DFT (PBEsol) run on CdSi (Cmcm) finished: mean atomic volume = 21.6 Å³/atom
PET-MAD-S 1.6+D3(BJ) (machine-learned potential) run on SbSe2S3F (P1) finished: mean atomic volume = 24.9 Å³/atom
PET-MAD-S 1.6 (machine-learned potential) run on CsRbLi2S2 (P4mm) finished: mean atomic volume = 24.9 Å³/atom
DFT (r2SCAN) run on NdGeBi (Cmcm) finished: mean atomic volume = 27.7 Å³/atom
hybrid DFT (HSE06) run on Cu3S2 (R32) finished: mean atomic volume = 15.6 Å³/atom
BEEF-vdW run on RbLiZnS2 (C2/c) finished: mean atomic volume = 23.1 Å³/atom
r²SCAN+SOC run on AgCuIn2Te4 (I-4) finished: mean atomic volume = 32.2 Å³/atom
hybrid DFT (HSE06) run on YAgOS (R-3m) finished: mean atomic volume = 17.4 Å³/atom
SevenNet-0 (machine-learned potential) run on ordered CaLaAgSe0.5S2.5 (Cm) finished: mean atomic volume = 24.6 Å³/atom
DFT (r2SCAN) run on TaSiC2 (R3m) finished: mean atomic volume = 12.3 Å³/atom
BLYP run on SrZnHgAl2 (Cmcm) finished: mean atomic volume = 23.6 Å³/atom
PET-MAD-S 1.6+D3(BJ) (machine-learned potential) run on magnesium nitride (Mg3N2) (R-3c), +1% strain applied along the [0001] axis finished: mean atomic volume = 11.9 Å³/atom
SCAN0 run on InB2N3 (P3m1) finished: mean atomic volume = 8.6 Å³/atom
WC run on α-NbPd3 finished: mean atomic volume = 15.1 Å³/atom [observed: volume = 15.01 Å³/atom (diffraction)]
r²SCAN+D3(BJ)-ATM+SOC run on SbSO (I4/mmm), +2% strain applied along the [110] axis finished: mean atomic volume = 17.5 Å³/atom
DFT (PBEsol) run on ZrCo2Zn (Fm-3m) finished: mean atomic volume = 13.1 Å³/atom
WC run on Rb2KTeH (P4/mmm), +1% strain applied along the [100] axis finished: mean atomic volume = 32.9 Å³/atom
DFT (LDA) run on aluminum vanadate (AlVO4) (F-43m), biaxially strained by +2% in the (001) plane finished: mean atomic volume = 20.8 Å³/atom
DFT (r2SCAN) run on germanium carbide (GeC) (R-3m) finished: mean atomic volume = 12.3 Å³/atom
r²SCAN+rVV10 run on TiReS3Se (P3m1) finished: mean atomic volume = 19.0 Å³/atom
DFT (LDA) run on CdZn3Se4 (P-43m) finished: mean atomic volume = 23.5 Å³/atom
MACE-MPA-0+D3(BJ) (machine-learned potential) run on ordered Ge0.5Si0.5O2 (Cmmm) finished: mean atomic volume = 8.7 Å³/atom
DFT (r2SCAN) run on BaCu4As2 (Cmmm), biaxially strained by +1.2% in the (100) plane finished: mean atomic volume = 18.8 Å³/atom [observed: unstrained BaCu4As2 (R-3m): volume = 18.09 Å³/atom (diffraction)]
PET-OMAD-S (machine-learned potential) run on LaZnSi (P-6m2), biaxially strained by +2% in the (0001) plane finished: mean atomic volume = 22.0 Å³/atom